According to hybrid DFT (HSE06), triclinic Mn$_2$MoO$_6$ in P$\bar{1}$ has a computed band gap E$_g$ of 3.12 eV. At the DFT (r2SCAN) level, α-lanthanum dicarbide shows a computed band gap E$_g$ of 0.00 eV. In experiments on LaC2 (I4/mmm), the band gap is 0 eV (a metal, no gap). At the GW (G₀W₀@r2SCAN) level, monoclinic CsTaS$_4$ in P2$_1$ shows a computed band gap E$_g$ of 2.06 eV. At the DFT (r2SCAN) level, orthorhombic LuOsPd in Imma shows a computed band gap E$_g$ of 0.00 eV.